WVO5 (Pmn21) by r2SCAN+U → energy of formation -2.26 eV per atom
Heusler Zn2AuCu by r2SCAN meta-GGA → volume 14.2 Å³ per atom [expt.: volume 14.26 Å³/atom (diffraction)]
Sb2Te3 (Pnma) by r2SCAN+rVV10 → shear modulus 8.7 GPa, Young's modulus 23.3 GPa [expt.: Sb2Te3 (R-3m): shear modulus 18 GPa (polycrystal, 300 K, resonant ultrasound), Young's modulus 45 GPa (polycrystal, 300 K, resonant ultrasound)]
TlCa2SbO6 (P21/c) by r2SCAN+rVV10 → calculated band gap 1.99 eV
Ac4AsS3 (I4/mmm) by r2SCAN meta-GGA → contrast of the reflectance between polarisations at 555 nm 0 points
MgO2 (Pbca), temperature: 300 by r2SCAN meta-GGA → lattice thermal conductivity in its best direction at 300 K by the Boltzmann equation in r2SCAN 32.57 W/(m K), mean lattice thermal conductivity with one isotope of each element at 300 K by the Boltzmann equation in r2SCAN 33.33 W/(m K), share of the heat-carrying phonons' scattering that is by four-phonon collisions at 300 K by the Boltzmann equation in r2SCAN 5.8 %, free path beyond which half of the heat is carried at 300 K by the Boltzmann equation in r2SCAN 50.6 nm, lattice thermal conductivity along a at 300 K by the Boltzmann equation in r2SCAN 32.57 W/(m K), lattice thermal conductivity along b at 300 K by the Boltzmann equation in r2SCAN 31.17 W/(m K)
Nd3Na2Te2Se3 (R3m) by r2SCAN meta-GGA → energy of formation -1.82 eV per atom
L12 ZrAl3 (Pm-3m), spin-orbit: if heavy by isotropic Eliashberg theory in r2SCAN → superconducting temperature by isotropic Eliashberg theory in r2SCAN, with any correction for spin-orbit coupling 0.5 K